| compound | space group | case | experiment | method | remark | mean atomic volume [Å3/atom] |
|---|---|---|---|---|---|---|
| cubic HfPdAgAl | F-43m | - | - | rMS-RPBEl | - | 16.9 |
| tetragonal YAu2Si2 | I4/mmm | - | - | r2SCAN | - | 18.4 |
| rhombohedral HgSc4As4S | R3m | - | - | HISS | - | 27.8 |
| LiCd2GaS4 | I-42m | -3% biaxial strain in the (001) plane | - | r2SCAN | - | 22.2 |
| YNi3Cu2 | P6/mmm | +1.5% biaxial strain in the (0001) plane | - | WC | - | 13.7 |
| cubic ordered Mg0.75Hg0.25S | P-43m | - | - | r2SCAN | - | 23.4 |
| trigonal Ti2SSe2Te | P3m1 | - | - | LDA | - | 20.4 |
| rock salt lutetium monoselenide | Fm-3m | - | volume = 21.67 Å³/atom (diffraction) | N12 | doubtful: it relaxed to a cell whose proportions differ from the given one's by over 8% | 21.6 |